{"compound": "B2 AgSc", "method": "PBEsol", "electron-phonon coupling constant λ": 0.377, "electrons' mean free path at 300 K [nm]": 4.976}
{"compound": "barium monogermanide", "space_group": "Cmcm, no. 63", "method": "PBEsol", "remark": "doubtful", "electron-phonon coupling constant λ": 0.226, "electrons' mean free path at 300 K [nm]": 8.348}
{"compound": "AlB2-type magnesium diboride", "system": "-1.5% axial strain in the [11-20] direction", "method": "PBEsol", "remark": "doubtful", "electron-phonon coupling constant λ": 0.590, "experiment": "unstrained MgB2 (P6/mmm): electron–phonon coupling constant 0.9 (by McMillan's formula, from measured Tc and average phonon energy, mu* = 0.1 assumed)"}
{"compound": "rock salt indium monotelluride", "method": "r2SCAN", "electron-phonon coupling constant λ": 0.800, "electrons' mean free path at 300 K [nm]": 5.214, "experiment": "electron–phonon coupling constant 0.63 (cubic rocksalt, by McMillan's formula, specific heat with McMillan formula)"}